DFT results

monoclinic Rb3Ge3Br2ClI6 (Cm, No. 8) (-0.75% biaxial strain in the (001) plane) was studied in HSE06@PBE, where its computed minimum vertical band gap equals 0.971 eV. monoclinic RuNiGe2 (P2_1/m, No. 11) (-1.2% biaxial strain in the (001) plane) was studied in PBEsol, where its N(E) within ~0.2 eV of E_F equals 0.402 states/eV per atom, its strain energy equals 3.387 meV/atom and its mean in-plane normal stress in the tension-positive convention equals -3.060 GPa. Within PET-OMat-S (machine-learned potential), cubic Cu2Se (Pn-3m, No. 224) (at 3 GPa) is found to have a volume of 22.4 Å^3/atom. In experiments on Cu2Se (F-43m) at ambient pressure, the volume is 16.60 Å³/atom (diffraction). rhombohedral InSbSeTe2 (R3m, No. 160) was studied in PET-MAD-S 1.6+D3(BJ) (machine-learned potential), where its volume equals 29.7 Å^3/atom. Within PBEsol, hexagonal Au3CuIn2 (P-6m2, No. 187) (at 12 GPa) is found to have a computed band gap of 0.00 eV. K2TaCl6 (Fm-3m) was studied in LDA, where its N(E) within ~0.2 eV of E_F equals 0.683 states/eV per atom. rhombohedral Al8P4Sb3As (R3m, No. 160) (-4.5% biaxial strain in the (0001) plane, other dimensions held) was studied in LDA (remark: doubtful: it includes the strain energy of another functional's geometry), where its strain energy equals 31.06 meV/atom. Within PBE, hexagonal Zn4InScO7 (P6_3/mmc, No. 194) is found to have an elastic tensor component C33 of 213.2 GPa and an elastic tensor component C44 of 42.80 GPa. MnTi2ZrO6 (R3) was studied in r2SCAN (remark: doubtful), where its N(E) within ~0.2 eV of E_F equals 0.641 states/eV per atom and its near-E_F spin polarization equals 13.51 %. Within PET-OMat-S (machine-learned potential), monoclinic SiWO5 (Pm, No. 6) (remark: without LO-TO splitting) is found to have a highest optical phonon frequency at Γ of 987 cm^-1. Within revPBE+D3(BJ), orthorhombic BeBr2 (Ibam, No. 72) (+3% uniaxial strain along [001]) is found to have a computed band gap of 5.53 eV. hexagonal HgS (P6_3mc, No. 186) was studied in SevenNet-l3i5+D3(BJ) (machine-learned potential), where its volume equals 26.1 Å^3/atom. Measurements on HgS (F-43m) find a volume of 25.05 Å³/atom (diffraction). Within PET-MAD-S 1.6 (machine-learned potential), hexagonal CdS (P6_3mc, No. 186) (on the lattice of CdSe) is found to have a bulk modulus of 31 GPa. Experiment gives unstrained CdS (P63mc) a bulk modulus of 62 GPa. rhombohedral Ti5SiN8 (R-3m, No. 166) was studied in PET-MAD-S 1.6 (machine-learned potential), where its bulk modulus equals 235 GPa. Within PET-OMAD-S (machine-learned potential), trigonal InGaBP3 (P3m1, No. 156) is found to have a volume of 18.7 Å^3/atom. monoclinic Ge8S2Se5Te (Pm, No. 6) (-1% uniaxial strain along [100]) was studied in LDA, where its hole effective mass (harmonic mean over directions) equals 0.434 m₀. cubic SrMgFeH6 (F-43m, No. 216) was studied in PBEsol, where its density equals 3.517 g/cm^3, its average nearest-neighbor distance equals 1.772 Å, its lattice parameter a equals 6.898 Å and its average distance from the Sr site to its 12 nearest neighbors equals 2.443 Å. Within PBE, tetragonal LiSbZr2O6 (P4/mmm, No. 123) (remark: without LO-TO splitting) is found to have a highest optical phonon frequency at Γ of 761 cm^-1. trigonal TiSi3O8 (P3, No. 143) (at 1.5 GPa) was studied in PBEsol, where its volume equals 16.6 Å^3/atom. monoclinic ordered In0.5Al1.5O3 (Cm, No. 8) was studied in PBEsol, where its hole effective mass (harmonic mean over directions) equals 5.582 m₀. monoclinic MgBiVO5 (P2_1/c, No. 14) was studied in PBEsol, where its volume equals 13.9 Å^3/atom. Within PBEsol, a 2D slab of CdPSe3 (+1% biaxial strain in its plane) is found to have an electron affinity (EA) of 4.34 eV. Within PBE, hexagonal Mn5Si3 (P6_3/mcm, No. 193) (+3% biaxial strain in the (0001) plane) is found to have a volume of 11.8 Å^3/atom. Experimentally, unstrained Mn5Si3 (P63/mcm) has a volume of 12.38 Å³/atom (diffraction). trigonal CaMg2Sb2 (P-3m1, No. 164) (+2.4% uniaxial strain along [1-100]) was studied in GW (G₀W₀@PBE), where its computed band gap equals 1.36 eV.